Computed values

1. SnZn$_2$SiSbAs$_3$ [P1]: DFT (r2SCAN) ρ 5.228 g/cm^3, average nearest-neighbor distance ⟨d$_{NN}$⟩ 2.455 Å, lattice constant a 5.844 Å, b 5.855 Å, unit cell dimension c 7.093 Å, mean distance d$_{avg}$ of the 4 nearest atoms from the Sb site 2.642 Å
2. ZrBa$_2$Li$_2$S$_5$ [C2/m], +0.5% biaxial strain in the (001) plane: DFT (r2SCAN) lowest ω$_{opt}$(Γ) (< 0 if imaginary) 19.54 cm-1, mean clamped-ion dielectric constant 5.348, static refractive index n(0) averaged over directions 2.312
3. Ga$_2$AlSbO$_7$ [Cm]: SevenNet-0 (machine-learned potential) (remark: without LO-TO splitting) ω$_{max}$(Γ) 919 cm-1
4. AlPb$_2$Ir$_3$ [P4/mmm]: DFT (r2SCAN) volume 17 Å^3/atom
5. ZnNiIrMo [I$\bar{4}$m2]: SevenNet-l3i5 (machine-learned potential) lowest ω$_{opt}$(Γ) (< 0 if imaginary) 105.4 cm-1
6. RhWTa$_2$ [Fm$\bar{3}$m]: DFT (LDA) B$_0$ 276 GPa
7. Al$_3$GaAs$_2$Sb$_2$ [Cm]: vdW-DF2 volume 29 Å^3/atom
8. ZnRb$_2$F$_6$ [Fm$\bar{3}$m]: DFT (r2SCAN) ρ 3.894 g/cm^3, average nearest-neighbor distance ⟨d$_{NN}$⟩ 2.124 Å, lattice constant a 8.423 Å, mean distance d$_{avg}$ of the 6 nearest atoms from the Zn site 1.877 Å
9. CaAcGaO4 [I4mm], on the lattice of SrAcGaO4: hybrid DFT (HSE06) calculated VBM–CBM gap 4.8 eV
10. CdMg$_3$S$_3$Se [Cm]: r2SCAN+D3(BJ) (remark: doubtful: it includes the strain energy of another functional's geometry) E$_f$ -1.4 eV per atom
11. SbI$_3$Br$_2$Cl$_6$ [P$\bar{1}$]: rVV10 volume 33 Å^3/atom
12. CdAg$_2$GeS$_2$Te$_2$ [Fmm2]: DFT (r2SCAN) ρ 5.464 g/cm^3, average nearest-neighbor distance ⟨d$_{NN}$⟩ 2.463 Å, lattice constant a 8.299 Å, b 8.723 Å, unit cell dimension c 12.09 Å, mean distance d$_{avg}$ of the 2 nearest atoms from the Ge site 2.275 Å
13. HRhO$_2$ [Pmn2$_1$]: DFT (LDA) volume 9 Å^3/atom
14. NaRbAsH [P3m1]: DFT-PBEsol calculated direct band gap 1.053 eV
15. CuNb$_4$ [Fmmm]: hybrid DFT (HSE06) E$_f$ 0.0 eV per atom
16. Cu2TiBr6 [R-3]: r2SCAN+rVV10 (remark: doubtful) CBM effective mass 2.02 m₀
17. AlFe$_3$Ge$_2$ [Cmmm]: r2SCAN+rVV10 mean density of states in a window of roughly ±0.4 eV centred on E$_F$ 0.444 states/eV per atom, spin polarisation near the Fermi level -19.75 %, maximum spin magnetic moment on a single atom 2.202 Bohr magnetons
18. SnPdCu$_2$ [P4/mmm]: r2SCAN+rVV10 mean density of states in a window of roughly ±0.4 eV centred on E$_F$ 0.359 states/eV per atom
19. half-Heusler PtTiGe, at 6 GPa: DFT (r2SCAN) lattice constant a 5.885 Å, ρ 10.29 g/cm^3, average nearest-neighbor distance ⟨d$_{NN}$⟩ 2.548 Å, shortest Ge–neighbor distance in the first coordination shell 2.548 Å, maximum first-shell bond length around germanium 2.548 Å, ΔV/V$_0$ -3.251 %; vs expt.: PtTiGe (F-43m) at ambient pressure: a = 5.935 Å (powder, diffraction)
20. In$_3$As$_2$ [P$\bar{3}$m1]: hybrid DFT (HSE06) E$_f$ -0.1 eV per atom
21. Pt$_2$RuV [P4/mmm]: DFT (LDA) magnetization M 0.1 μB/atom
22. Ag$_5$Pt$_2$ [C2/m]: DFT-PBEsol volume 16 Å^3/atom
23. La2PdZnAs2O2 [P-4m2], +1.6% uniaxial strain along [100]: MACE-MPA-0 (machine-learned potential) lowest ω$_{opt}$(Γ) (< 0 if imaginary) 51.86 cm-1
24. YHAt$_2$ [P6$_3$/mmc]: rVV10 elastic tensor component C$_{33}$ 38.91 GPa, elastic tensor component C$_{44}$ 7.06 GPa, ν$_{VRH}$ 0.279